Compound & Symmetry & System & Method & Remark & Result & experiment \\
\hline
trigonal Al3Pt2 & P-3m1 & - & r²SCAN & - & atomic volume 16 Å³/atom & - \\
tetragonal NbTiO4 & I-4m2 & - & GGA-PBE & - & electronic density of states near the Fermi level (within about 0.2 eV) 0.566 states/eV per atom; spin polarization near the Fermi level 59.05 %; largest on-site spin moment 0.355 μB & - \\
K2NiF4-type strontium orthostannate & I4/mmm & +0.5% biaxial strain in the (001) plane & GGA-PBEsol & - & strain perpendicular to the (001) plane -0.315 % & - \\
trigonal AlGaAs2 & P3m1 & - & r²SCAN & - & atomic volume 23 Å³/atom & - \\
L12 TaIr3 & Pm-3m & - & GGA-PBEsol & - & lowest optical phonon frequency at Γ (imaginary shown as negative) 129.9 1/cm & - \\
α-gallium nitride & - & - & GGA-PBEsol & - & a-axis lattice constant 3.183 Å; unit cell dimension c 5.186 Å; mass per unit volume 6.113 g/cc; average nearest-neighbor distance 1.946 Å; shortest Ga nearest-neighbor distance 1.946 Å & a = 3.189, c = 5.186 Å (wurtzite, 298 K), density 6.1 g/cm³ (wurtzite, 300 K) \\
Ba2CaHf3O9 & Amm2 & -2.4% uniaxial strain along [100] & GGA-PBE & - & a-axis lattice constant 4.063 Å; unit-cell parameter b 5.927 Å; unit cell dimension c 17.87 Å; mass per unit volume 7.674 g/cc; average nearest-neighbor distance 2.183 Å; minimum distance from Ba to its nearest neighbors 2.847 Å & - \\
CoNi2CuAl4 & Pmmm & - & GGA-PBE & - & atomic volume 12 Å³/atom & - \\
tetragonal ZrHfN2F2 & P-4m2 & +2% uniaxial strain along [110] & GGA-PBEsol & - & calculated electronic band gap 3.3 eV & - \\
Sc5NiN6 & P-3m1 & - & AM05 & - & magnetization M 0.1 μB per atom & - \\
tetragonal Hf2BaSrO6 & P4/mmm & - & GGA-PBEsol & - & atomic volume 14 Å³/atom & - \\
rhombohedral Ga2NAs & R3m & on the lattice of Ga2NP & GGA-PBEsol & - & electronic density of states near the Fermi level (within about 0.2 eV) 0.127 states/eV per atom & - \\
cubic niobium carbide & - & - & GGA-PBE & - & K0 301 GPa & bulk modulus 296 GPa \\
rhombohedral InAlPBi & R3m & -3% biaxial strain in the (0001) plane & DFT-LDA & - & atomic volume 26 Å³/atom & - \\
monoclinic Na4K4SiGe3As8 & C2 & - & GGA-PBE & - & a-axis lattice constant 9.429 Å; unit-cell parameter b 12.93 Å; unit cell dimension c 9.496 Å; mass per unit volume 3.139 g/cc; average nearest-neighbor distance 2.774 Å; interaxial angle β in the conventional cell 91.64 deg & - \\
trigonal Al4Se3S & P3m1 & - & PBE+D3(BJ) & - & directionally averaged hole effective mass (harmonic mean) 0.460 m₀ & - \\
tetragonal zirconium silicon telluride & P4/nmm & - & DFT-LDA & doubtful & G_Hill 65.97 GPa; VRH Young's modulus 160.5 GPa; elastic stiffness constant C11 214.0 GPa; elastic stiffness constant C12 61.27 GPa; elastic stiffness constant C13 72.80 GPa; elastic stiffness constant C33 88.62 GPa & - \\
trigonal Zn3MgO4 & P3m1 & -2% biaxial strain in the (0001) plane & DFT-LDA & - & calculated smallest valence-to-conduction band gap at the same k-point 1.138 eV & Mg0.25Zn0.75O (alloy, wurtzite, P63mc): band gap 3.8 eV (film, 300 K, optical absorption) \\
monoclinic Ga3AlO6 & Cm & - & GGA-PBEsol & - & K0 175 GPa & - \\
orthorhombic titanium orthosilicate & Cmmm & +1.6% biaxial strain in the (010) plane, other dimensions held & PET-OMat-S (machine-learned potential) & without LO-TO splitting & maximum zone-center phonon frequency (no LO-TO splitting) 803 1/cm & - \\
LiSbS2 & R-3m & - & GGA-PBEsol & - & effective mass of electrons 0.27 m₀ & - \\
AgCuMn2As2 & Pm & -0.75% uniaxial strain along [100] & GGA-PBE & - & a-axis lattice constant 7.100 Å; unit-cell parameter b 3.632 Å; unit cell dimension c 7.925 Å; mass per unit volume 7.445 g/cc; average nearest-neighbor distance 2.498 Å; minimum distance from As to its nearest neighbors 2.418 Å & - \\
double perovskite InAgCs2F6 & Fm-3m & - & PBE+D3(BJ) & - & effective mass of electrons 0.42 m₀ & - \\
cubic Rb2SeBr6 & Fm-3m & on the lattice of K2SeBr6 & r²SCAN & - & ν_VRH 0.283; polycrystalline P-wave velocity 2.677 km s⁻¹; vt (polycrystal) 1.474 km s⁻¹; Debye temperature from elastic wave velocities 153.8 K & - \\